{"compound": "AlPO4", "space_group": "No. 4", "method": "r2SCAN", "remark": "without LO-TO splitting", "ω_max(Γ) [cm-1]": 1264}
{"compound": "Ni2SiO4", "space_group": "Fd-3m", "measured": "highest zone-centre phonon = 848 cm⁻¹ (Raman)", "method": "r²SCAN+U", "remark": "without LO-TO splitting", "ω_max(Γ) [cm-1]": 838}